Crystal	Symmetry	System	Functional	Average volume per atom [Å3/atom]	experiment
inverse perovskite Sr$_3$NSb	-	-	GGA-PBEsol	27.0	-
ScGaN$_2$ (scandium gallium nitride)	P3m1	-	GGA-PBEsol	12.8	-
tantalum phosphide	P$\bar{6}$m2	-	SCAN	15.6	-
Cu3TaSe4	P-43m	-	GGA-PBEsol	22.0	-
GaAl3N4	I-42m	-	GGA-PBEsol	10.7	-
beta-molybdenum diboride	R$\bar{3}$m	(0001) in-plane biaxial strain of +1.5%	r²SCAN	9.3	unstrained MoB2 (P6/mmm): volume = 8.27 Å³/atom (diffraction)
cubic lanthanum dihydride	-	-	PET-MAD-S 1.6 (machine-learned potential)	15.2	volume = 15.00 Å³/atom (diffraction)
B32 NaIn	-	(001) in-plane biaxial strain of -1.2%	GGA-PBEsol	24.2	unstrained NaIn (Fd-3m): volume = 24.63 Å³/atom (diffraction)
antiperovskite Rb3AuO	Pm-3m	-	GGA-PBEsol	32.8	volume = 33.29 Å³/atom (diffraction)
yttrium dicarbide	P6/mmm	-	DFT-LDA	9.4	YC2 (I4/mmm): volume = 13.95 Å³/atom (diffraction)
cubic cadmium selenide	F$\bar{4}$3m	-	RPBE	31.1	CdSe (P63mc): volume = 28.05 Å³/atom (diffraction)
BGaAs2	P-4m2	-	r²SCAN	18.0	-